Relaxed structures from a DFT study of Mn on As's site in As2Te3 (C2/m)

They can include metastable forms and reference structures, such as a clean host or a free molecule. Learned potentials proposed many of the starting structures, and made any amorphous part.

A periodic cell (As19MnTe30, charge -2, net moment 4 μB), relaxed in HSE06:
50
Lattice="-0.8559 0 9.9521 7.3066 -10.0542 0.0239 7.3066 10.0542 0.0239" pbc="T T T"
Te 5.423 -2.047 0.297
Te 5.444 2.034 0.327
Te 5.344 -6.088 0.354
Te 5.347 6.067 0.385
Te 12.591 -0.012 0.463
As 10.146 -4.072 1.441
As 2.936 -1.979 1.36
As 10.068 -0.033 1.378
As 2.966 1.96 1.394
As 10.153 4.032 1.457
Te 7.333 0.003 2.606
Te 7.425 -4.154 2.685
Te 7.47 4.124 2.745
Te 7.579 -8.063 2.84
Te 7.591 8.028 2.862
Te 3.73 -4.108 3.355
Te 10.762 -2.007 3.407
Te 3.762 0.004 3.366
Te 10.806 1.967 3.378
Te 3.686 4.088 3.352
As 8.271 -2.038 4.078
As 8.332 2.001 4.107
As 8.557 -6.065 4.282
As 1.323 -0.014 4.258
As 8.619 6.053 4.318
As 5.251 -2.114 5.683
As 5.282 2.102 5.697
As 5.28 -6.113 5.813
As 12.697 -0.023 5.895
As 5.377 6.097 5.864
Te 2.798 -2.049 6.549
Te 10.201 -3.981 6.623
Te 10.21 -0.021 6.575
Te 2.825 2.049 6.566
Te 10.122 3.948 6.632
Te 6.197 -0.015 7.049
Te 6.283 -4.067 7.191
Te 6.326 4.018 7.238
Te 6.308 -8.053 7.318
Te 6.338 8.057 7.381
Mn 3.676 -0.004 8.473
As 3.61 -4.102 8.597
As 10.839 -2.008 8.627
As 10.826 1.952 8.608
As 3.623 4.067 8.594
Te 8.418 -6.07 9.624
Te 8.332 -2.041 9.576
Te 8.332 1.995 9.594
Te 8.405 6.046 9.638
Te 1.115 -0.002 9.709

A periodic cell (As19MnTe30, charge +4, net moment 2 μB), relaxed in HSE06:
50
Lattice="-0.8559 0 9.9521 7.3066 -10.0542 0.0239 7.3066 10.0542 0.0239" pbc="T T T"
Te 5.418 -1.953 0.302
Te 5.425 1.943 0.311
Te 5.392 -6.049 0.376
Te 5.4 6.053 0.386
Te 12.715 0.001 0.46
As 10.161 -3.971 1.377
As 10.183 0.001 1.437
As 10.157 3.974 1.379
As 2.925 -2.026 1.457
As 2.929 2.028 1.46
Te 7.408 -4.027 2.631
Te 7.362 0 2.583
Te 7.405 4.023 2.635
Te 7.535 -8.042 2.751
Te 7.537 8.041 2.756
Te 3.633 -4.102 3.383
Te 3.66 0.002 3.414
Te 3.626 4.105 3.388
Te 10.783 -1.979 3.456
Te 10.784 1.97 3.455
As 8.265 -1.999 4.12
As 8.267 1.994 4.123
As 8.454 -6.026 4.228
As 1.181 0 4.222
As 8.463 6.025 4.228
As 5.173 -2.109 5.642
As 5.182 2.109 5.652
As 5.369 -6.069 5.81
As 12.751 0 5.825
As 5.371 6.066 5.816
Te 10.267 -0.008 6.624
Te 10.21 -3.991 6.698
Te 2.748 -1.981 6.663
Te 2.754 1.986 6.673
Te 10.205 3.978 6.686
Te 5.984 -0.004 7.136
Te 6.281 -3.997 7.226
Te 6.291 3.998 7.233
Te 6.334 -8.055 7.348
Te 6.334 8.056 7.349
Mn 3.598 0 8.474
As 3.638 -4.113 8.595
As 10.961 -1.96 8.612
As 10.963 1.962 8.613
As 3.647 4.114 8.606
Te 8.434 -1.975 9.61
Te 8.433 1.969 9.611
Te 8.443 -6.029 9.677
Te 1.182 0.002 9.72
Te 8.439 6.025 9.677

A periodic cell (As19MnTe30, charge +2, net moment 2 μB), relaxed in HSE06:
50
Lattice="-0.8559 0 9.9521 7.3066 -10.0542 0.0239 7.3066 10.0542 0.0239" pbc="T T T"
Te 5.407 -1.946 0.269
Te 5.413 1.945 0.277
Te 5.396 -6.036 0.365
Te 5.401 6.041 0.369
Te 12.725 -0.003 0.467
As 10.175 -3.938 1.412
As 2.936 -2.026 1.446
As 2.936 2.035 1.442
As 10.167 3.937 1.405
As 10.203 -0.001 1.451
Te 7.402 0.003 2.562
Te 7.464 -4.035 2.67
Te 7.467 4.037 2.678
Te 7.579 -8.029 2.815
Te 7.583 8.03 2.823
Te 3.729 -4.048 3.426
Te 3.722 0.002 3.373
Te 3.721 4.048 3.419
Te 10.819 -1.984 3.499
Te 10.827 1.975 3.493
As 8.303 -1.98 4.124
As 8.31 1.979 4.125
As 8.563 -6.043 4.283
As 1.266 0.002 4.267
As 8.572 6.045 4.29
As 5.035 -2.13 5.543
As 5.058 2.122 5.568
As 5.313 -6.081 5.792
As 5.331 6.075 5.8
As 12.751 -0.001 5.863
Te 2.64 -2.014 6.626
Te 2.651 2.019 6.629
Te 10.181 -3.975 6.688
Te 10.27 -0.002 6.652
Te 10.167 3.964 6.69
Te 6.218 -3.977 7.129
Te 5.861 -0.006 7.085
Te 6.234 3.977 7.149
Te 6.345 -8.035 7.334
Te 6.348 8.036 7.34
Mn 3.525 0.002 8.44
As 3.6 -4.148 8.596
As 10.973 -1.965 8.623
As 10.979 1.961 8.628
As 3.61 4.147 8.603
Te 8.447 -1.99 9.633
Te 8.449 1.982 9.636
Te 8.425 -5.987 9.684
Te 1.145 -0.004 9.731
Te 8.418 5.984 9.686

A periodic cell (As19MnTe30, charge -2, net moment 6 μB), relaxed in HSE06 with forces of up to 0.11 eV/Å left:
50
Lattice="-0.8559 0 9.9521 7.3066 -10.0542 0.0239 7.3066 10.0542 0.0239" pbc="T T T"
Te 5.403 -2.021 0.308
Te 5.402 2.022 0.308
Te 5.357 -6.053 0.364
Te 5.355 6.053 0.368
Te 12.624 0.001 0.463
As 2.907 -1.97 1.37
As 10.094 0 1.359
As 2.906 1.968 1.367
As 10.184 -4.039 1.48
As 10.186 4.038 1.479
Te 7.358 -0.001 2.63
Te 7.457 -4.116 2.723
Te 7.459 4.113 2.724
Te 7.57 -8.041 2.873
Te 7.57 8.037 2.873
Te 3.705 -4.095 3.372
Te 10.821 -1.989 3.392
Te 3.752 -0.001 3.358
Te 10.824 1.987 3.391
Te 3.704 4.094 3.372
As 8.337 -2.016 4.107
As 8.34 2.017 4.107
As 8.573 -6.039 4.302
As 1.32 -0.001 4.267
As 8.574 6.038 4.303
As 5.211 -2.074 5.667
As 5.211 2.075 5.668
As 5.306 -6.083 5.835
As 5.306 6.08 5.834
As 12.727 -0.003 5.925
Te 2.762 -2.048 6.567
Te 10.239 -0.001 6.592
Te 2.762 2.048 6.567
Te 10.15 -3.967 6.655
Te 10.152 3.966 6.653
Te 6.168 0.001 7.055
Te 6.27 -3.992 7.194
Te 6.269 3.995 7.196
Te 6.33 -8.02 7.356
Te 6.331 8.016 7.356
Mn 3.606 -0.001 8.462
As 3.604 -4.048 8.61
As 10.858 -1.992 8.618
As 10.857 1.988 8.616
As 3.603 4.048 8.612
Te 8.358 -2.011 9.592
Te 8.358 2.009 9.592
Te 8.401 -6.046 9.652
Te 1.036 -0.002 9.715
Te 8.402 6.042 9.651

A periodic cell (As19MnTe30, charge +1, net moment 3 μB), relaxed in DD-RSH-CAM:
50
Lattice="-0.8559 0 9.9521 7.3066 -10.0542 0.0239 7.3066 10.0542 0.0239" pbc="T T T"
Te 5.395 -6.076 0.346
Te 5.459 -2.066 0.345
Te 12.731 -0.017 0.449
Te 5.465 2.059 0.352
Te 5.399 6.06 0.354
As 10.152 -3.977 1.396
As 2.932 -2.037 1.444
As 10.201 -0.022 1.39
As 2.924 2.043 1.426
As 10.136 3.936 1.373
Te 7.374 -0.008 2.546
Te 7.447 -4.067 2.686
Te 7.464 4.048 2.699
Te 7.603 -8.038 2.883
Te 7.612 8.016 2.897
Te 3.762 -4.098 3.43
Te 3.801 -0.003 3.398
Te 3.738 4.082 3.395
Te 10.818 -1.998 3.461
Te 10.832 1.974 3.45
As 8.293 -1.995 4.122
As 8.309 1.973 4.124
As 8.595 -6.042 4.338
As 1.343 -0.008 4.339
As 8.613 6.028 4.361
As 4.971 -2.098 5.494
As 5.033 2.063 5.555
As 5.264 -6.05 5.735
As 12.73 -0.01 5.82
As 5.317 6.034 5.761
Te 10.16 -3.966 6.649
Te 2.562 -2.092 6.569
Te 10.247 -0.012 6.588
Te 2.596 2.074 6.573
Te 10.124 3.938 6.672
Te 5.913 -0.017 7.047
Te 6.189 -3.969 7.101
Te 6.222 3.955 7.151
Te 6.324 -8.021 7.289
Te 6.338 8.013 7.309
Mn 3.53 -0.004 8.506
As 3.634 -4.11 8.59
As 10.955 -1.996 8.572
As 10.967 1.968 8.57
As 3.648 4.089 8.593
Te 8.414 -2.005 9.575
Te 8.416 1.975 9.582
Te 8.414 -6.041 9.662
Te 8.406 6.023 9.676
Te 1.046 -0.02 9.796

A periodic cell (As19MnTe30, net moment 4 μB), relaxed in DD-RSH-CAM with forces of up to 0.12 eV/Å left:
50
Lattice="-0.8559 0 9.9521 7.3066 -10.0542 0.0239 7.3066 10.0542 0.0239" pbc="T T T"
Te 5.476 -2.025 0.339
Te 5.425 2.058 0.308
Te 5.378 6.05 0.338
Te 5.417 -6.081 0.386
Te 12.722 0 0.472
As 10.125 -3.95 1.393
As 10.204 0.007 1.438
As 2.92 2.024 1.419
As 10.162 3.94 1.396
As 2.979 -2.058 1.453
Te 7.408 -0.011 2.581
Te 7.487 -4.086 2.732
Te 7.461 4.064 2.694
Te 7.607 -8.029 2.925
Te 7.632 8.02 2.863
Te 3.755 -4.115 3.441
Te 10.855 -1.982 3.419
Te 3.813 -0.005 3.396
Te 3.776 4.097 3.434
Te 10.839 1.991 3.468
As 8.344 -2.003 4.143
As 8.319 1.996 4.141
As 1.359 -0.006 4.33
As 8.641 -6.064 4.407
As 8.602 6.043 4.352
As 5.031 -2.074 5.536
As 4.963 2.103 5.465
As 5.241 6.06 5.739
As 5.319 -6.044 5.777
As 12.728 -0.001 5.837
Te 2.566 2.059 6.544
Te 2.614 -2.081 6.592
Te 10.248 0.011 6.628
Te 10.093 -3.929 6.665
Te 10.172 3.969 6.682
Te 5.904 0.013 7.021
Te 6.245 -3.953 7.132
Te 6.164 3.973 7.09
Te 6.331 -8.038 7.337
Te 6.303 8.016 7.316
Mn 3.538 -0.019 8.493
As 3.696 -4.093 8.647
As 10.938 -1.974 8.603
As 10.949 1.986 8.594
As 3.595 4.105 8.571
Te 8.399 -1.972 9.612
Te 8.411 1.997 9.589
Te 8.38 -6.039 9.675
Te 8.45 6.028 9.671
Te 1.072 -0.016 9.812

A periodic cell (As19MnTe30, charge -1, net moment 5 μB), relaxed in DD-RSH-CAM:
50
Lattice="-0.8559 0 9.9521 7.3066 -10.0542 0.0239 7.3066 10.0542 0.0239" pbc="T T T"
Te 5.434 -2.045 0.313
Te 5.435 2.045 0.315
Te 5.401 -6.088 0.366
Te 5.399 6.089 0.369
Te 12.685 0 0.475
As 10.164 -3.953 1.435
As 2.914 -2.02 1.419
As 10.15 0.001 1.377
As 2.916 2.019 1.42
As 10.168 3.953 1.432
Te 7.366 0.001 2.565
Te 7.489 -4.099 2.715
Te 7.489 4.097 2.714
Te 7.654 -8.034 2.972
Te 7.654 8.029 2.97
Te 3.784 -4.126 3.418
Te 10.828 -1.964 3.418
Te 3.88 -0.002 3.4
Te 10.832 1.962 3.415
Te 3.783 4.123 3.417
As 8.317 -1.993 4.116
As 8.321 1.993 4.115
As 8.659 -6.024 4.402
As 1.453 -0.003 4.414
As 8.659 6.017 4.399
As 5.009 -2.049 5.511
As 5.009 2.052 5.511
As 5.24 -6.032 5.746
As 5.24 6.033 5.749
As 12.749 -0.003 5.873
Te 2.597 -2.08 6.554
Te 10.253 -0.002 6.59
Te 2.596 2.078 6.552
Te 10.102 -3.942 6.665
Te 10.104 3.939 6.663
Te 5.998 0.001 6.978
Te 6.204 -3.965 7.102
Te 6.2 3.963 7.104
Te 6.322 -8 7.324
Te 6.323 7.996 7.327
Mn 3.533 0 8.479
As 3.647 -4.091 8.636
As 10.923 -1.979 8.586
As 10.924 1.978 8.583
As 3.644 4.093 8.642
Te 8.387 -2.013 9.577
Te 8.387 2.009 9.575
Te 8.407 -6.05 9.682
Te 8.41 6.046 9.678
Te 1.018 -0.002 9.837

A periodic cell (As19MnTe30, charge +4), relaxed in DD-RSH-CAM:
50
Lattice="-0.8559 0 9.9521 7.3066 -10.0542 0.0239 7.3066 10.0542 0.0239" pbc="T T T"
Te 5.448 1.903 0.239
Te 5.4 -6.12 0.348
Te 5.481 -1.954 0.303
Te 5.402 6.104 0.331
Te 12.685 0 0.411
As 10.15 -3.986 1.39
As 10.14 -0.02 1.412
As 10.131 3.961 1.371
As 2.996 -2.029 1.469
As 2.98 2.034 1.464
Te 7.408 -4.088 2.647
Te 7.326 -0.017 2.583
Te 7.388 4.055 2.619
Te 7.584 -8.067 2.827
Te 7.586 8.075 2.793
Te 3.647 -4.099 3.423
Te 10.759 2.006 3.423
Te 10.76 -1.996 3.459
Te 3.752 -0.018 3.479
Te 3.664 4.069 3.467
As 8.225 -2.033 4.132
As 8.227 2.011 4.113
As 8.465 -6.033 4.312
As 1.262 -0.007 4.312
As 8.441 6.014 4.258
As 5.197 2.064 5.639
As 5.191 -2.016 5.692
As 12.716 0.014 5.746
As 5.337 -6.027 5.757
As 5.344 6.062 5.755
Te 10.2 0.018 6.503
Te 10.161 -3.985 6.642
Te 2.797 1.945 6.728
Te 10.156 4.022 6.656
Te 2.793 -1.895 6.823
Te 6.261 -4 7.231
Te 6.048 0.021 7.214
Te 6.264 4.021 7.211
Te 6.293 -8.06 7.293
Te 6.292 8.08 7.299
As 10.932 -1.962 8.547
Mn 3.663 -0.008 8.523
As 3.656 4.09 8.548
As 3.652 -4.098 8.594
As 10.927 1.955 8.552
Te 8.386 -2.028 9.628
Te 8.379 1.976 9.611
Te 8.432 -6.095 9.686
Te 1.251 -0.002 9.748
Te 8.424 6.104 9.687

A periodic cell (As19MnTe30, charge +4, net moment 4 μB), relaxed in DD-RSH-CAM:
50
Lattice="-0.8559 0 9.9521 7.3066 -10.0542 0.0239 7.3066 10.0542 0.0239" pbc="T T T"
Te 5.372 -6.086 0.348
Te 5.423 -2.063 0.317
Te 5.455 2.018 0.334
Te 5.421 6.095 0.377
Te 12.751 0.02 0.496
As 10.082 3.954 1.342
As 10.139 -3.931 1.391
As 10.182 0.014 1.379
As 2.876 -2.05 1.506
As 2.919 2.054 1.554
Te 7.316 0.006 2.43
Te 7.428 -4.04 2.618
Te 7.382 4.04 2.598
Te 7.641 -8.018 2.9
Te 7.612 8.044 2.9
Te 3.691 -4.16 3.361
Te 3.804 -0.014 3.395
Te 10.705 1.972 3.444
Te 10.71 -1.924 3.516
Te 3.715 4.174 3.485
As 8.148 -1.949 4.084
As 8.154 1.967 4.066
As 8.537 5.988 4.311
As 8.53 -5.973 4.353
As 1.362 -0.001 4.376
As 5.085 -2.121 5.561
As 5.08 2.1 5.586
As 5.435 -6.095 5.791
As 12.895 -0.009 5.837
As 5.443 6.059 5.809
Te 10.346 -0.019 6.502
Te 2.618 -2.113 6.552
Te 2.63 2.111 6.599
Te 10.232 3.89 6.611
Te 10.259 -3.914 6.669
Te 5.887 -0.036 7.085
Te 6.249 -3.99 7.189
Te 6.279 3.958 7.202
Te 6.416 -8.051 7.377
Te 6.431 8.039 7.375
Mn 3.446 -0.014 8.498
As 3.64 -4.128 8.587
As 11.011 -1.965 8.592
As 10.986 1.963 8.574
As 3.681 4.126 8.632
Te 8.415 1.957 9.524
Te 8.441 -2.002 9.557
Te 8.439 -6.017 9.723
Te 8.392 6.049 9.662
Te 0.968 0.048 9.92

A periodic cell (As19MnTe30, charge +2), relaxed in DD-RSH-CAM:
50
Lattice="-0.8559 0 9.9521 7.3066 -10.0542 0.0239 7.3066 10.0542 0.0239" pbc="T T T"
Te 5.406 -1.912 0.217
Te 5.377 -6.044 0.341
Te 5.44 1.963 0.274
Te 12.682 -0.003 0.446
Te 5.415 6.087 0.369
As 10.174 -3.978 1.419
As 2.907 -2.003 1.405
As 10.127 -0.024 1.408
As 2.945 1.99 1.449
As 10.141 3.959 1.384
Te 7.303 -0.012 2.52
Te 7.415 -4.082 2.62
Te 7.413 4.052 2.633
Te 7.547 -8.072 2.768
Te 7.546 8.02 2.795
Te 3.686 -4.077 3.377
Te 3.696 -0.032 3.425
Te 10.77 1.958 3.42
Te 3.679 4.022 3.45
Te 10.743 -1.983 3.515
As 8.194 -2 4.102
As 8.241 1.984 4.082
As 8.483 -6.052 4.246
As 1.208 -0.022 4.267
As 8.53 6.01 4.265
As 5.199 -2.086 5.618
As 5.206 2.049 5.681
As 5.312 -6.064 5.77
As 12.735 0.005 5.819
As 5.36 6.04 5.784
Te 10.196 -3.984 6.638
Te 10.228 0.013 6.569
Te 2.779 -1.951 6.657
Te 10.149 3.981 6.657
Te 2.799 1.899 6.787
Te 6.264 -4.019 7.195
Te 6.027 -0.037 7.182
Te 6.286 3.991 7.232
Te 6.304 -8.033 7.336
Te 6.339 8.057 7.326
As 3.591 -4.078 8.539
Mn 3.637 -0.01 8.474
As 10.944 -1.972 8.567
As 10.927 1.969 8.587
As 3.65 4.083 8.624
Te 8.404 -2.064 9.599
Te 8.376 1.962 9.591
Te 8.395 6.026 9.643
Te 8.435 -6.055 9.699
Te 1.211 0.015 9.668

A periodic cell (As19MnTe30, charge +2, net moment 4 μB), relaxed in DD-RSH-CAM:
50
Lattice="-0.8559 0 9.9521 7.3066 -10.0542 0.0239 7.3066 10.0542 0.0239" pbc="T T T"
Te 5.386 -6.102 0.35
Te 5.427 -2.082 0.341
Te 5.44 2.048 0.338
Te 5.396 6.08 0.347
Te 12.716 -0.006 0.484
As 10.138 -3.943 1.378
As 10.148 -0.011 1.362
As 10.124 3.92 1.379
As 2.886 -2.081 1.464
As 2.9 2.063 1.463
Te 7.295 -0.013 2.436
Te 7.425 4.038 2.646
Te 7.438 -4.065 2.655
Te 7.601 -8.019 2.9
Te 7.586 8.014 2.885
Te 3.712 -4.114 3.361
Te 3.778 -0.016 3.367
Te 3.736 4.102 3.363
Te 10.729 -1.965 3.503
Te 10.727 1.941 3.492
As 8.18 -1.965 4.079
As 8.179 1.939 4.076
As 8.607 -6.021 4.344
As 1.332 -0.011 4.336
As 8.574 6.003 4.324
As 5.031 2.069 5.547
As 5.013 -2.083 5.559
As 5.421 -6.069 5.798
As 5.437 6.053 5.802
As 12.938 -0.013 5.865
Te 10.403 -0.013 6.484
Te 10.254 -3.945 6.624
Te 2.576 -2.117 6.58
Te 2.586 2.099 6.557
Te 10.243 3.918 6.617
Te 5.854 -0.01 7.099
Te 6.225 -3.958 7.181
Te 6.242 3.933 7.173
Te 6.428 -8.027 7.394
Te 6.433 8.007 7.407
Mn 3.43 -0.003 8.513
As 3.624 -4.131 8.59
As 10.996 -1.967 8.583
As 10.992 1.949 8.583
As 3.636 4.118 8.578
Te 8.432 -1.997 9.526
Te 8.426 1.965 9.529
Te 8.406 -5.998 9.67
Te 8.389 5.972 9.668
Te 0.943 0 9.84

A periodic cell (As19MnTe30, charge -2), relaxed in DD-RSH-CAM:
50
Lattice="-0.8559 0 9.9521 7.3066 -10.0542 0.0239 7.3066 10.0542 0.0239" pbc="T T T"
Te 5.47 1.82 0.129
Te 5.487 -2.054 0.252
Te 12.618 -0.034 0.349
Te 5.412 6.033 0.284
Te 5.38 -6.071 0.382
As 3.005 -1.973 1.332
As 3.041 1.842 1.291
As 10.249 -4.121 1.397
As 10.094 -0.036 1.38
As 10.179 4.048 1.552
Te 7.638 -8.084 2.798
Te 7.542 -4.144 2.795
Te 7.47 -0.055 2.775
Te 7.517 4.065 2.753
Te 7.594 8.06 2.875
Te 3.845 4.003 3.346
Te 3.771 -4.033 3.428
Te 10.974 -2.024 3.385
Te 3.832 -0.062 3.372
Te 10.96 1.99 3.463
As 8.448 2 4.207
As 8.69 -6.127 4.281
As 8.53 -2.107 4.255
As 1.369 -0.014 4.276
As 8.638 6.087 4.352
As 4.905 6.094 5.551
As 5.085 -5.929 5.712
As 12.432 0.078 5.703
As 5.508 2.15 5.686
As 4.804 -1.679 6.28
Te 10 0.024 6.617
Te 3.04 1.818 6.563
Te 9.841 -4.036 6.67
Te 9.977 4.009 6.698
Te 2.25 -2.123 6.782
Te 6.227 4.27 7.082
Te 6.036 8.034 7.109
Te 6.148 -7.992 7.183
Te 6.073 -3.911 7.253
Te 6.502 0.329 7.321
Mn 3.938 -0.325 8.157
As 10.813 -1.998 8.526
As 3.67 3.889 8.518
As 10.829 2.002 8.618
As 3.56 -4.142 8.667
Te 1.487 -0.076 9.438
Te 8.466 -6.143 9.618
Te 8.307 -2.043 9.673
Te 8.325 2.052 9.71
Te 8.354 5.986 9.767

A periodic cell (As19MnTe30, charge -2, net moment 4 μB), relaxed in DD-RSH-CAM with forces of up to 0.11 eV/Å left:
50
Lattice="-0.8559 0 9.9521 7.3066 -10.0542 0.0239 7.3066 10.0542 0.0239" pbc="T T T"
Te 5.394 -6.096 0.369
Te 5.429 -2.047 0.353
Te 5.41 2.03 0.352
Te 5.375 6.065 0.375
Te 12.689 -0.021 0.5
As 10.129 -3.998 1.408
As 2.908 -2.021 1.427
As 10.158 -0.007 1.398
As 2.894 2.003 1.434
As 10.149 3.98 1.386
Te 7.314 -0.01 2.522
Te 7.425 -4.125 2.672
Te 7.428 4.093 2.661
Te 7.568 -8.037 2.902
Te 7.572 8.007 2.876
Te 3.709 -4.142 3.388
Te 10.764 -1.984 3.424
Te 3.753 -0.013 3.39
Te 10.776 1.953 3.422
Te 3.709 4.107 3.388
As 8.247 -2.004 4.069
As 8.262 1.981 4.067
As 8.571 -6.013 4.323
As 1.305 -0.02 4.31
As 8.562 5.983 4.299
As 5.16 -2.087 5.62
As 5.128 2.065 5.615
As 5.421 -6.058 5.832
As 5.405 6.02 5.836
As 12.781 -0.028 5.89
Te 10.225 -3.961 6.616
Te 2.716 -2.087 6.566
Te 10.275 -0.018 6.574
Te 2.675 2.069 6.553
Te 10.248 3.935 6.617
Te 6.108 0.014 7.024
Te 6.32 -3.941 7.197
Te 6.29 3.915 7.207
Te 6.388 -8.053 7.352
Te 6.392 8.011 7.362
Mn 3.548 -0.01 8.495
As 3.668 -4.076 8.616
As 10.929 -1.997 8.587
As 10.927 1.972 8.57
As 3.635 4.069 8.626
Te 8.391 -2.013 9.547
Te 8.391 1.984 9.536
Te 8.39 -6.044 9.637
Te 8.422 6.017 9.62
Te 0.998 -0.016 9.8

A periodic cell (As19MnTe30, charge +4, net moment 4 μB), relaxed in DD-RSH-CAM:
50
Lattice="-0.8559 0 9.9521 7.3066 -10.0542 0.0239 7.3066 10.0542 0.0239" pbc="T T T"
Te 5.429 -2.033 0.34
Te 5.374 -6.107 0.375
Te 5.446 2.019 0.357
Te 5.394 6.109 0.394
Te 12.705 0.009 0.496
As 10.095 -3.94 1.368
As 10.128 0.001 1.364
As 10.076 3.943 1.352
As 2.879 -2.049 1.493
As 2.896 2.06 1.513
Te 7.282 -0.002 2.469
Te 7.399 -4.038 2.603
Te 7.387 4.031 2.605
Te 7.603 -8.039 2.88
Te 7.599 8.043 2.879
Te 3.673 -4.184 3.322
Te 3.786 -0.008 3.392
Te 10.703 1.946 3.44
Te 3.674 4.183 3.362
Te 10.701 -1.937 3.468
As 8.159 -1.97 4.081
As 8.169 1.965 4.077
As 8.526 -5.99 4.304
As 8.535 5.992 4.293
As 1.335 -0.004 4.351
As 5.08 -2.095 5.591
As 5.089 2.099 5.602
As 5.424 -6.069 5.839
As 12.992 -0.002 5.875
As 5.444 6.067 5.857
Te 10.429 -0.013 6.454
Te 2.626 -2.1 6.597
Te 2.639 2.098 6.616
Te 10.262 -3.941 6.691
Te 10.239 3.927 6.667
Te 5.94 -0.005 7.074
Te 6.264 -3.955 7.218
Te 6.288 3.951 7.231
Te 6.425 -8.025 7.433
Te 6.441 8.033 7.445
Mn 3.497 -0.003 8.487
As 3.667 -4.139 8.624
As 11.001 -1.95 8.598
As 10.988 1.948 8.587
As 3.689 4.14 8.642
Te 8.421 -1.977 9.503
Te 8.407 1.95 9.493
Te 8.431 -6.018 9.683
Te 8.408 6.024 9.666
Te 1.016 0.014 9.844

A periodic cell (As19MnTe30, charge +2, net moment 2 μB), relaxed in DD-RSH-CAM:
50
Lattice="-0.8559 0 9.9521 7.3066 -10.0542 0.0239 7.3066 10.0542 0.0239" pbc="T T T"
Te 5.427 -2.019 0.335
Te 5.426 2.009 0.335
Te 5.408 -6.065 0.366
Te 5.407 6.062 0.374
Te 12.739 -0.005 0.488
As 10.137 -3.954 1.409
As 10.189 -0.001 1.4
As 10.135 3.953 1.406
As 2.88 -2.038 1.467
As 2.876 2.041 1.467
Te 7.362 0.008 2.483
Te 7.452 -4.046 2.64
Te 7.457 4.047 2.653
Te 7.604 -8.029 2.913
Te 7.609 8.037 2.915
Te 3.74 -4.097 3.403
Te 3.807 0.003 3.382
Te 3.73 4.108 3.411
Te 10.773 -1.973 3.484
Te 10.791 1.965 3.468
As 8.24 -1.968 4.092
As 8.26 1.967 4.097
As 8.578 -6.011 4.341
As 8.594 6.017 4.341
As 1.369 0.002 4.365
As 5.019 -2.097 5.516
As 5.038 2.092 5.533
As 5.356 -6.06 5.783
As 5.386 6.052 5.795
As 12.814 -0.003 5.852
Te 2.59 -2.075 6.568
Te 10.309 -0.01 6.598
Te 2.6 2.096 6.564
Te 10.214 -3.953 6.662
Te 10.19 3.94 6.672
Te 5.896 -0.009 7.023
Te 6.225 -3.953 7.137
Te 6.243 3.947 7.158
Te 6.379 -8.025 7.349
Te 6.386 8.029 7.361
Mn 3.497 0.001 8.491
As 3.644 -4.127 8.615
As 10.984 -1.982 8.611
As 10.99 1.97 8.613
As 3.646 4.126 8.613
Te 8.431 -1.993 9.579
Te 8.434 1.984 9.584
Te 8.404 -6.013 9.677
Te 8.403 6.011 9.677
Te 0.988 0.002 9.827

A periodic cell (As19MnTe30, charge +2, net moment 4 μB), relaxed in DD-RSH-CAM:
50
Lattice="-0.8559 0 9.9521 7.3066 -10.0542 0.0239 7.3066 10.0542 0.0239" pbc="T T T"
Te 5.449 -2.06 0.343
Te 5.456 2.065 0.35
Te 5.404 -6.083 0.362
Te 5.406 6.087 0.366
Te 12.733 0.001 0.484
As 10.148 -3.935 1.404
As 10.178 -0.002 1.404
As 10.141 3.93 1.398
As 2.898 -2.061 1.459
As 2.9 2.062 1.457
Te 7.346 0.002 2.487
Te 7.446 -4.047 2.671
Te 7.452 4.043 2.676
Te 7.604 -8.014 2.883
Te 7.606 8.009 2.886
Te 3.736 -4.097 3.39
Te 3.78 0 3.37
Te 3.73 4.095 3.385
Te 10.766 -1.966 3.508
Te 10.776 1.963 3.498
As 8.219 -1.966 4.113
As 8.229 1.964 4.116
As 8.594 -6.027 4.34
As 1.344 -0.005 4.347
As 8.596 6.021 4.344
As 5.019 -2.08 5.538
As 5.035 2.081 5.549
As 5.358 -6.063 5.785
As 12.857 -0.001 5.844
As 5.38 6.062 5.793
Te 10.344 0.002 6.542
Te 2.585 -2.092 6.567
Te 2.594 2.088 6.569
Te 10.211 -3.934 6.658
Te 10.197 3.931 6.662
Te 5.883 0.001 7.084
Te 6.222 -3.961 7.152
Te 6.235 3.961 7.165
Te 6.389 -8.024 7.358
Te 6.399 8.027 7.363
Mn 3.469 0.003 8.499
As 3.648 -4.122 8.609
As 10.986 -1.966 8.593
As 10.988 1.961 8.594
As 3.653 4.124 8.608
Te 8.433 -1.984 9.574
Te 8.431 1.972 9.575
Te 8.416 -5.989 9.676
Te 8.408 5.986 9.677
Te 0.98 -0.002 9.826

A periodic cell (As19MnTe30, charge -2, net moment 6 μB), relaxed in DD-RSH-CAM with forces of up to 0.11 eV/Å left:
50
Lattice="-0.8559 0 9.9521 7.3066 -10.0542 0.0239 7.3066 10.0542 0.0239" pbc="T T T"
Te 5.416 -2.039 0.34
Te 5.415 2.04 0.339
Te 5.378 -6.063 0.363
Te 5.376 6.063 0.367
Te 12.666 0.001 0.472
As 10.157 -4.001 1.447
As 2.887 -2 1.409
As 10.121 0.001 1.373
As 2.887 1.998 1.406
As 10.159 4 1.446
Te 7.361 0.001 2.592
Te 7.461 -4.112 2.714
Te 7.464 4.109 2.716
Te 7.587 -8.031 2.906
Te 7.587 8.027 2.906
Te 3.731 -4.106 3.381
Te 10.829 -1.975 3.399
Te 3.787 -0.002 3.373
Te 10.833 1.973 3.397
Te 3.729 4.106 3.381
As 8.329 -2.005 4.105
As 8.334 2.007 4.106
As 8.598 -6.02 4.338
As 1.349 0 4.32
As 8.6 6.02 4.339
As 5.132 -2.061 5.61
As 5.13 2.061 5.61
As 5.318 -6.053 5.814
As 5.317 6.048 5.813
As 12.763 -0.004 5.913
Te 10.154 -3.959 6.642
Te 2.682 -2.062 6.56
Te 10.258 -0.002 6.572
Te 2.68 2.061 6.56
Te 10.156 3.957 6.64
Te 6.111 0.001 7.021
Te 6.257 -3.944 7.174
Te 6.254 3.946 7.176
Te 6.346 -8.003 7.353
Te 6.348 7.997 7.353
Mn 3.567 0 8.495
As 3.623 -4.059 8.622
As 10.902 -1.989 8.6
As 10.902 1.986 8.597
As 3.621 4.059 8.623
Te 8.389 -6.033 9.65
Te 8.367 -2.009 9.571
Te 8.367 2.007 9.571
Te 8.391 6.029 9.649
Te 0.981 -0.003 9.771
